Formula  Symmetry  Case  Theory  Remark  Result  experiment
barium aluminum silicide Ba$_3$Al$_2$Si$_2$  #71  -  DFT-r2SCAN  -  density of electronic states g(E) within roughly 0.2 eV on either side of the Fermi level 0.444 states/eV per atom  -
magnesium mercury zinc sulfide Mg$_2$Hg$_3$Zn$_3$S$_8$  #156  (0001) biaxial strain, ε = +1%  MACE-MPA-0 (machine-learned potential)  -  energy relative to the unstrained structure 1.387 meV atom⁻¹; mean in-plane stress (negative in compression) 0.940 GPa  -
SnGeO$_4$  #31  (001) biaxial strain, ε = -2.4%  DFT-PBE  doubtful  energy relative to the unstrained structure 12.12 meV atom⁻¹  -
scandium nitride ScN  #225  -  DFT-r2SCAN  -  B$_0$ 214 GPa  bulk modulus = 221 GPa (powder, synchrotron XRD in a diamond anvil cell to 53.9 GPa)
Fe4Co5Ni  P4/mmm  -  DFT-PBEsol  -  density of electronic states g(E) within roughly 0.2 eV on either side of the Fermi level 0.880 states/eV per atom; near-E$_F$ spin polarization -65.45 %; largest local magnetic moment (spin contribution) 2.677 μB  -
gallium vanadium nitride Ga$_3$V$_3$N$_8$  #174  +1.6% axial strain in the [11$\bar{2}$0] direction  DFT-PBEsol  -  c-axis lattice parameter 3.128 Å; density ρ 4.363 g/cc; mean nearest-neighbour distance 1.791 Å; min. V–1NN distance 1.732 Å; longest center-to-vertex distance in the V coordination polyhedron 1.873 Å; average Poisson strain -0.611 %  -
thallium lithium indium chloride Tl$_2$LiInCl$_6$  #164  +1% axial strain in the [0001] direction  PET-OMat-S (machine-learned potential)  -  energy relative to the unstrained structure 0.247 meV atom⁻¹; stress along the uniaxial loading direction (positive for tension) 0.283 GPa  -
2H delafossite CuGaO$_2$  -  -  HSEsol  -  calculated band gap 2.16 eV  CuGaO2 (phase not stated): optical gap = 3.6 eV (direct absorption edge, at F and L points)
monoclinic BaBiO$_3$  #12  applied [010]–[001] shear of +6.75%  DFT-PBEsol  -  mean nearest-neighbour distance 2.275 Å; min. Bi–1NN distance 2.106 Å; longest center-to-vertex distance in the Bi coordination polyhedron 2.332 Å  -
Nb$_4$CAs$_3$  #156  -  DFT (LDA)  -  formation energy -0.48 eV/atom  -
Al$_2$NP  #156  pressure: 10 GPa  DFT (LDA)  -  min. optical phonon freq. at Γ (imag. as negative) 136.2 cm-1  -
GaNi3  Pm-3m  -  DFT-PBE  -  magnetic moment 0.18 μB/atom  GaNi3 (Pm-3m): saturation moment per atom = 0.029 μB (doped with 0.1 at.% Fe; printed per Fe atom, magnetization)
Ga$_5$AlP$_4$As$_2$  #156  -  PET-OMat-S (machine-learned potential)  -  B$_0$ 63 GPa  -
B2 CoFe  -  -  EAM (force field)  -  average volume per atom 11.4 Å³/atom  volume = 11.66 Å³/atom (diffraction)
WMoSe$_3$Te  #156  (0001) biaxial strain, ε = -3.6%  DFT (LDA)  -  CBM effective mass 0.53 m₀  -
TiMoTe4  C2/m  -2% uniaxial strain along [010]  rev-vdW-DF2  -  density of electronic states g(E) within roughly 0.4 eV on either side of the Fermi level 0.747 states/eV per atom; energy relative to the unstrained structure 2.441 meV atom⁻¹; stress along the uniaxial loading direction (positive for tension) -1.200 GPa  -